Lattice constant c: theory against experiment

pyrophanite (MnTiO3): lab: 14.18 Å (pyrophanite, ilmenite type, 298 K, X-ray diffraction); 14.36 Å (E2_2 (ilmenite type)); 14.286 Å (powder) | calculated: rev-vdW-DF2 14.19 Å; DFT (LDA) 13.88 Å; PBE0 14.29 Å; optB88-vdW 14.23 Å; vdW-DF2 14.56 Å; LAK 14.37 Å; r²SCAN+rVV10 14.15 Å; DFT-r2SCAN 14.22 Å
HoCr6Ge6 (P6/mmm): lab: 8.262 Å (neutron diffraction) | calculated: DFT-PBEsol 8.221 Å
GeO2 (P41212): lab: 7.06 Å (α-cristobalite type) | calculated: DFT (LDA) 7.059 Å
CuAl2-type AgIn2: lab: 5.62 Å (X-ray diffraction) | calculated: DFT-r2SCAN 5.735 Å; DFT-PBE 5.814 Å; DFT-PBEsol 5.6 Å
Ba5Ga5Sn (P-6m2): lab: 10.86 Å (diffraction) | calculated: DFT-r2SCAN 10.9 Å
PbC4O4 (I41/amd): lab: 10.325 Å (SrADC type, tetragonal, 300 K, X-ray diffraction) | calculated: DFT-HSE06 10.36 Å
BaBe2ZnB2O6F2 (P-3): lab: 7.704 Å (293 K, X-ray diffraction) | calculated: DFT-HSE06 7.786 Å; DFT-r2SCAN 7.684 Å
UCo2Ge2 (I4/mmm): lab: 9.842 Å (diffraction); 9.878 Å (LT, ThCr2Si2 type) | calculated: DFT-PBEsol 9.614 Å